First-principles data

- NaCl-type ErS: r2SCAN meta-GGA perceptual lightness L* 92, a* (CIELAB colour) -4, b* 24, C* (CIELAB color) 24
- UTcS3 (space group Pnma, no. 62): r2SCAN meta-GGA centroid of the occupied S 3p PDOS (E_F = 0) -4.21 eV
- RbLiHg2F8 (space group P-1, no. 2): r2SCAN meta-GGA size of the Li NMR quadrupolar coupling C_Q 0.141 MHz, highest-frequency Li NQR line 0.080 MHz
- stannite-type Cu2HgGeTe4: r2SCAN+rVV10 interband contribution to ε_2 at 3 eV 13, interband contribution to ε_2 at 5 eV 8.7
- Ti2PtN (space group R-3m): r2SCAN meta-GGA mean atoms-in-molecules (AIM) basin volume for Ti 8.9 Å³, mean atoms-in-molecules (AIM) basin volume for Pt 21.9 Å³, mean atoms-in-molecules (AIM) basin volume for N 10.9 Å³
- Rb2MgSnS4 (space group I-4, no. 82): r2SCAN+rVV10 electric field gradient V_zz at S 13.4 ×10²¹ V/m², S quadrupolar asymmetry parameter η_Q 0.06, size of the S NMR quadrupolar coupling C_Q 22.5 MHz, highest-frequency S NQR line 11.3 MHz
- Mn2Ru(CN)6 (space group P-31m): r2SCAN meta-GGA largest local spin moment inside an integration sphere 4.23 μB
- YSiF7 (space group P21, no. 4): r2SCAN meta-GGA E_hull 10 meV per atom, cohesive energy (E_coh) 5.55 eV per atom, mass density 3.74 g/cc
- Ti5Ga3S (space group P63/mcm, no. 193): r2SCAN meta-GGA mean Bader charge on titanium atoms 1.19 e, mean Bader charge on gallium atoms -1.51 e, mean Bader charge on sulfur atoms -1.45 e
- MnPt5As (space group P4/mmm, no. 123): r2SCAN meta-GGA perceptual lightness L* 83, a* (CIELAB colour) 0.00, b* 2, C* (CIELAB color) 2
- Ca2CdSb2 (space group Pnma, no. 62): r2SCAN+rVV10 formation enthalpy -0.96 eV per atom
- MgCoNiSn (space group F-43m, no. 216): r2SCAN meta-GGA (remark: metallic, and in good metals electrons carry most of the heat) Pugh ratio (K/G) 1.66, longitudinal acoustic velocity 5.34 km s⁻¹, transverse acoustic velocity 3.08 km s⁻¹, average acoustic velocity 3.42 km s⁻¹, Debye temperature θ_D 419 K, glass limit of κ_lat 1.1 W/(m K)
- Nd5Tc2O12 (space group C2/m): r2SCAN meta-GGA net non-4f magnetic moment 0.00 μB per formula unit
- CaLa3Sn12 (space group P4/mmm, no. 123): r2SCAN meta-GGA mean atoms-in-molecules (AIM) basin volume for Ca 14.4 Å³, mean atoms-in-molecules (AIM) basin volume for La 23.0 Å³, mean atoms-in-molecules (AIM) basin volume for Sn 29.6 Å³
- Ti6MoCo (space group I4/mmm, no. 139): r2SCAN meta-GGA electric field gradient V_zz at Mo -1.03 ×10²¹ V/m², Mo quadrupolar asymmetry parameter η_Q 0.00, size of the Mo NMR quadrupolar coupling C_Q 0.548 MHz, highest-frequency Mo NQR line 0.164 MHz, electric field gradient V_zz at Co -0.41 ×10²¹ V/m², Co quadrupolar asymmetry parameter η_Q 0.00
- omega-Zr (space group P6/mmm, no. 191): r2SCAN meta-GGA (remark: metallic, and in good metals electrons carry most of the heat) electronic heat conductivity λ_e at room temperature by the Wiedemann–Franz–Lorenz law 18 W/(m K), Pugh ratio (K/G) 1.98, longitudinal acoustic velocity 4.99 km s⁻¹, transverse acoustic velocity 2.74 km s⁻¹, average acoustic velocity 3.06 km s⁻¹, Debye temperature θ_D 320 K, glass limit of κ_lat 0.72 W/(m K); vs observed: longitudinal speed of sound 4.996 km/s (polycrystal, ultrasonic interferometry at about 7-11 GPa), transverse speed of sound 2.616 km/s (polycrystal, ultrasonic interferometry at about 7-11 GPa), Debye temperature 306.1 K (polycrystal, from elastic constants, from ultrasonic speeds at about 7-11 GPa); Zr (P63/mmc): mean speed of sound 2.692 km/s (polycrystal, 298 K, Debye average of ultrasonic velocities)